Calculated properties

LaCu2 (space group P6/mmm) by DFT (PBEsol) => ρ$_{calc}$ 7.434 g/cm³, nearest-neighbor distance averaged over all atoms 2.679 angstrom, a-axis lattice constant 4.276 angstrom, c lattice constant 3.753 angstrom, avg. NN distance at the Cu site (3 neighbors) 2.469 angstrom [experiment: a = 4.345, c = 3.819 Å (diffraction)]
ordered Na$_{0.5}$Li$_{2.5}$Sb (space group No. 156) by DFT (PBEsol) => ρ$_{calc}$ 2.992 g/cm³, nearest-neighbor distance averaged over all atoms 2.758 angstrom, a-axis lattice constant 4.718 angstrom, c lattice constant 8.673 angstrom, mean separation ⟨d⟩ between sodium and its 9 closest neighbors 3.112 angstrom, mean separation ⟨d⟩ between lithium and its 9 closest neighbors 2.980 angstrom
FeSeS (space group No. 31) by DFT (PBEsol) => ρ$_{calc}$ 6.393 g/cm³, nearest-neighbor distance averaged over all atoms 2.246 angstrom, mean separation ⟨d⟩ between sulfur and its 4 closest neighbors 2.278 angstrom, mean separation ⟨d⟩ between selenium and its 4 closest neighbors 2.342 angstrom
TiAgAl (space group I4mm) by DFT (PBEsol) => ρ$_{calc}$ 6.348 g/cm³, nearest-neighbor distance averaged over all atoms 2.740 angstrom, a-axis lattice constant 2.883 angstrom, c lattice constant 11.50 angstrom, avg. NN distance at the Ag site (12 neighbors) 2.850 angstrom
B$_{3}$N$_{2}$P (space group No. 119) by DFT (PBEsol) => ρ$_{calc}$ 3.331 g/cm³, nearest-neighbor distance averaged over all atoms 1.669 angstrom, a-axis lattice constant 2.772 angstrom, c lattice constant 11.86 angstrom, avg. NN distance at the P site (4 neighbors) 1.866 angstrom
Ru$_{3}$Rh (space group No. 187) by DFT (PBEsol) => ρ$_{calc}$ 12.61 g/cm³, nearest-neighbor distance averaged over all atoms 2.621 angstrom, a-axis lattice constant 2.691 angstrom, c lattice constant 8.524 angstrom, avg. NN distance at the Rh site (12 neighbors) 2.681 angstrom
arsenopyrite-type OsAsS by DFT (PBEsol) => ρ$_{calc}$ 10.14 g/cm³, nearest-neighbor distance averaged over all atoms 2.347 angstrom, a-axis lattice constant 5.925 angstrom, b-axis lattice constant 5.897 angstrom, c lattice constant 5.975 angstrom, lattice parameter β (conventional cell) 111.2 degrees [experiment: density = 10.07 g/cm³ (arsenopyrite type, 298 K, X-ray density), a = 5.964, b = 5.925 Å (X-ray powder diffractometry, on the paper's own axes)]
silver bismuth telluride (space group No. 166) by DFT (PBEsol) => ρ$_{calc}$ 8.441 g/cm³, nearest-neighbor distance averaged over all atoms 2.998 angstrom, a-axis lattice constant 4.346 angstrom, c lattice constant 20.64 angstrom, avg. NN distance at the Te site (6 neighbors) 3.045 angstrom [experiment: AgBiTe2 (room-temperature phase, hexagonal): density = 8.3 g/cm³ (298 K, not thermodynamically stable, X-ray)]
CdAgSb (space group F-43m) by DFT (PBEsol) => ρ$_{calc}$ 8.079 g/cm³, nearest-neighbor distance averaged over all atoms 2.837 angstrom, a-axis lattice constant 6.552 angstrom, avg. NN distance at the Cd site (4 neighbors) 2.837 angstrom
ordered GaP$_{0.5}$Sb$_{0.5}$ (space group No. 115) by DFT (PBEsol) => ρ$_{calc}$ 5.044 g/cm³, nearest-neighbor distance averaged over all atoms 2.458 angstrom, a-axis lattice constant 4.077 angstrom, c lattice constant 5.787 angstrom, avg. NN distance at the Ga site (4 neighbors) 2.503 angstrom
L12 ZrIr$_{3}$ by DFT (PBEsol) => ρ$_{calc}$ 18.24 g/cm³, nearest-neighbor distance averaged over all atoms 2.780 angstrom, a-axis lattice constant 3.932 angstrom, avg. NN distance at the Zr site (12 neighbors) 2.780 angstrom [experiment: a = 3.943 Å (Cu3Au type)]
VGa$_{2}$ (space group No. 191) by DFT (PBEsol) => ρ$_{calc}$ 7.469 g/cm³, nearest-neighbor distance averaged over all atoms 2.536 angstrom, a-axis lattice constant 4.324 angstrom, c lattice constant 2.614 angstrom, avg. NN distance at the Ga site (3 neighbors) 2.497 angstrom
HfTi$_{2}$CN$_{2}$ (space group No. 164) by DFT (PBEsol) => ρ$_{calc}$ 8.457 g/cm³, nearest-neighbor distance averaged over all atoms 2.164 angstrom, a-axis lattice constant 3.088 angstrom, c lattice constant 7.469 angstrom, avg. NN distance at the Ti site (6 neighbors) 2.165 angstrom
beta-silicon carbide, -1.2% uniaxial deformation along [110] by DFT (PBEsol) => ρ$_{calc}$ 3.230 g/cm³, nearest-neighbor distance averaged over all atoms 1.881 angstrom, d$_{min}$(Si–first shell) 1.881 angstrom, distance from silicon to the furthest atom in its first coordination sphere 1.889 angstrom, ⟨ε$_{⊥}$⟩ 0.190 % [experiment: unstrained SiC (β, F-43m): density = 3.16 g/cm³]
Ru$_{2}$AlSi (space group No. 123) by DFT (PBEsol) => ρ$_{calc}$ 8.475 g/cm³, nearest-neighbor distance averaged over all atoms 2.539 angstrom, mean separation ⟨d⟩ between aluminum and its 8 closest neighbors 2.539 angstrom, mean separation ⟨d⟩ between silicon and its 8 closest neighbors 2.539 angstrom
NbAgCuAl (space group No. 99) by DFT (PBEsol) => ρ$_{calc}$ 8.084 g/cm³, nearest-neighbor distance averaged over all atoms 2.631 angstrom, a-axis lattice constant 2.847 angstrom, c lattice constant 7.380 angstrom, avg. NN distance at the Nb site (12 neighbors) 2.861 angstrom
TlGaPAs (space group No. 160) by DFT (PBEsol) => ρ$_{calc}$ 6.351 g/cm³, nearest-neighbor distance averaged over all atoms 2.439 angstrom, a-axis lattice constant 4.127 angstrom, c lattice constant 20.21 angstrom, avg. NN distance at the Tl site (4 neighbors) 2.593 angstrom
L12 ScPd3 (space group Pm-3m) by DFT (PBEsol) => ρ$_{calc}$ 9.875 g/cm³, nearest-neighbor distance averaged over all atoms 2.787 angstrom, a-axis lattice constant 3.942 angstrom, avg. NN distance at the Sc site (12 neighbors) 2.787 angstrom [experiment: a = 3.982 Å (diffraction)]
A15 V3Si (space group Pm-3n) by DFT (PBEsol) => ρ$_{calc}$ 5.971 g/cm³, nearest-neighbor distance averaged over all atoms 2.394 angstrom, a-axis lattice constant 4.651 angstrom, avg. NN distance at the Si site (12 neighbors) 2.600 angstrom [experiment: density = 5.67 g/cm³ (A15, fast-neutron irradiated, hydrostatic weighing), a = 4.71 Å (A15, Cr3Si type)]
TiRhAl$_{2}$ (space group No. 187) by DFT (PBEsol) => ρ$_{calc}$ 5.646 g/cm³, nearest-neighbor distance averaged over all atoms 2.605 angstrom, a-axis lattice constant 2.885 angstrom, c lattice constant 8.355 angstrom, avg. NN distance at the Rh site (12 neighbors) 2.711 angstrom
Mg2FeCl6 (space group Fm-3m) by DFT (r2SCAN) => ρ$_{calc}$ 2.671 g/cm³, nearest-neighbor distance averaged over all atoms 2.542 angstrom, a-axis lattice constant 9.239 angstrom, avg. 1NN shell distance (Cl site) 2.334 angstrom
zinc-blende InP (space group F-43m) by DFT (PBEsol) => ρ$_{calc}$ 4.778 g/cm³, nearest-neighbor distance averaged over all atoms 2.544 angstrom, a-axis lattice constant 5.874 angstrom, avg. NN distance at the In site (4 neighbors) 2.544 angstrom [experiment: density = 4.79 g/cm³ (theoretical density), a = 5.87 Å (cubic, single crystal)]
RbSnAs (space group No. 186) by DFT (PBEsol) => ρ$_{calc}$ 4.707 g/cm³, nearest-neighbor distance averaged over all atoms 2.947 angstrom, a-axis lattice constant 4.151 angstrom, c lattice constant 13.20 angstrom, avg. NN distance at the Rb site (6 neighbors) 3.573 angstrom
SrGaSnH (space group No. 156) by DFT (PBEsol) => ρ$_{calc}$ 5.407 g/cm³, nearest-neighbor distance averaged over all atoms 2.173 angstrom, a-axis lattice constant 4.426 angstrom, c lattice constant 5.016 angstrom, avg. NN distance at the Sr site (3 neighbors) 2.571 angstrom [experiment: a = 4.483, c = 5.191 Å (diffraction)]